DFT (r2SCAN) predicts that a (0001)-oriented surface of MnCo₂Si₂ (P-3m1) has a work function of 5.02 eV.
a constant relaxation time in r2SCAN with spin-orbit coupling predicts that OsAs2Se (P21/c) (temperature: 300, doping: 20) has a Seebeck coefficient with 10²⁰ electrons per cm³ at 300 K from the bands alone of -59 μV/K and a Seebeck coefficient with 10²⁰ holes per cm³ at 300 K from the bands alone of 50 μV/K.
DFT (r2SCAN) predicts that Zr6ON6 (R3m) has a net moment of 0.00 μB per atom.
G0W0 with the Bethe-Salpeter equation (from r2SCAN) gives DyICl₂ (C2/m) (remark: 4f levels left out) an energy of the lowest direct exciton by G0W0 and the Bethe-Salpeter equation of 4.85 eV and a calculated binding energy of the exciton that the optical gap counts of 1.30 eV.
DFT (r2SCAN) gives K2Zn2ZrS5 (C2/m) a volume of 23.5 Å³ per atom.
r2SCAN+rVV10 gives BiPtTe (P2₁3) a net moment of 0.00 μB per atom.
When CuGa0.5Al0.5Te2 (alloy, I-42d) is measured, the band gap is 1.42 eV (nanostructure). HSE06 with spin-orbit coupling predicts that ordered CuGa₀.₅Al₀.₅Te₂ (I-4) has a calculated band gap of 1.36 eV.
DFT (r2SCAN) gives the (103) surface of CaNi2Ga2 (I4/mmm) a surface energy of 1.09 J/m².
DFT (r2SCAN) predicts that a (110)-oriented surface of Sr₈Al₁₂SbO₂₄I (P-43m) has a surface energy of 1.12 J/m².
r2SCAN+rVV10 gives a (20-1)-oriented surface of SnTe₃ (C2/m) a work function of 4.64 eV.
hybrid DFT (HSE06) gives LaCuTeS (P2₁/c) a calculated band gap of 1.05 eV.
hybrid DFT (HSE06) gives Cs₂HfW₂TeO₁₂ (C2/m) an energy of formation of -2.17 eV per atom.
DFT (PBEsol) predicts that Hf₆Zr₇AsN₁₂ (P-6m2) has a volume of 12.1 Å³ per atom.
r2SCAN+rVV10 gives Ga₂Se₅ (C2) an energy of formation of -0.47 eV per atom.
DFT (r2SCAN) gives La₂BC (P4₂/m) a volume of 24.2 Å³ per atom.
DFT (r2SCAN) gives CsCuZrS₃ (Cmcm) a density of 4.40 g/cm³, an energy above competing phases of -99 meV/atom and a cohesive energy of 4.69 eV/atom.
DFT (r2SCAN) gives Y₂Mg₁₁Si (P4/nmm) (remark: the magnetic order is undecided) a largest atomic moment of 0.13 μB, a magnetisation of 0.02 T and a size of the spin polarisation at Fermi level of 7 %.
hybrid DFT (HSE06) gives CaNdAlO₄ (P4/nmm) (remark: 4f moments left out) a net moment of 0.00 μB per atom.
r2SCAN+rVV10 predicts that a (110)-oriented surface of In₂SiSe₄ (I222) has a surface energy of 0.21 J/m².
DFT (r2SCAN) gives a (0001)-oriented surface of CuTaO₃ (R-3) an ionization potential of 4.78 eV.
DFT (r2SCAN) gives Cs₁₀AgCu₄Nb₄SbTe₂₀ (C2) a volume of 41.1 Å³ per atom.
r2SCAN+rVV10 gives Rb₄ZnTe₅ (Ibam) a volume of 41.7 Å³ per atom.
DFT (r2SCAN) gives ZrSnSi (P4/nmm) an energy of formation of -0.41 eV per atom.
r2SCAN+rVV10 gives La₅Ni₃Ga₂Si₃BrF (R3m) a volume of 21.9 Å³ per atom.
DFT (r2SCAN) gives ordered Ta₀.₅Nb₀.₅O₂ (P2₁) an energy of formation of -2.82 eV per atom.
hybrid DFT (HSE06) gives NaBeP (P6₃/mmc) a calculated least direct gap of 2.67 eV.
hybrid DFT (HSE06) gives BaLaMgSbO₆ (Pc) a calculated band gap of 5.13 eV.
DFT (PBEsol) gives a (120)-oriented surface of LaAs₂ (lanthanum diarsenide) (P2₁/c) a work function of 3.68 eV.
DFT (r2SCAN) predicts that Zr₄SiC₂N₃ (P3m1) has a net moment of 0.00 μB per atom.
r2SCAN+rVV10 gives Hg₂SnSe₄ (I-4) a bulk modulus of 35 GPa.
r2SCAN+rVV10 gives LiW₃Si₆ (P4/nmm) a density of 8.84 g/cm³, an energy above competing phases of 73 meV/atom, a cohesive energy of 5.82 eV/atom and a states at Fermi level of 0.30 per eV per atom.
DFT (r2SCAN) gives Ta₃Nb₄B₄C₄ (Immm) a net moment of 0.00 μB per atom.